Computed values

RbBa$_2$IrO$_4$ [I4/mmm, No. 139]; DFT-r2SCAN; mean atomic volume: 18 A^3/atom
Ti$_2$IrPtCu$_2$In$_2$ [P$\bar{4}$m2, No. 115]; DFT-r2SCAN; mean atomic volume: 16 A^3/atom
CrMnRu$_4$Ga$_2$ [P4/mmm, No. 123]; DFT-r2SCAN; mean atomic volume: 13 A^3/atom
YSbAs2 [Pm]; r2SCAN+rVV10; mean atomic volume: 25 A^3/atom
BaRhPdSb$_2$ [P4/nmm, No. 129]; DFT-r2SCAN; mean atomic volume: 24 A^3/atom
Cs$_2$SrPu$_2$O$_7$ [Aem2, No. 39]; r2SCAN+U; mean atomic volume: 18 A^3/atom
Ca$_3$PaPu$_2$N$_6$ [C2/m, No. 12]; DFT-r2SCAN; mean atomic volume: 15 A^3/atom
Nb5GaGe2 [I4/mcm]; DFT-r2SCAN; mean atomic volume: 17 A^3/atom
AgMnCl$_3$ [R$\bar{3}$, No. 148]; r2SCAN+U; mean atomic volume: 23 A^3/atom
Sr$_2$FeWO$_6$ [P$\bar{1}$, No. 2]; r2SCAN+U; mean atomic volume: 13 A^3/atom; vs expt.: Sr2FeWO6 (P21/c): volume 12.57 Å³/atom (diffraction)
Ta$_3$V [Cmcm, No. 63]; DFT-r2SCAN; mean atomic volume: 17 A^3/atom
Sc4Co [I4/m]; DFT-r2SCAN; mean atomic volume: 21 A^3/atom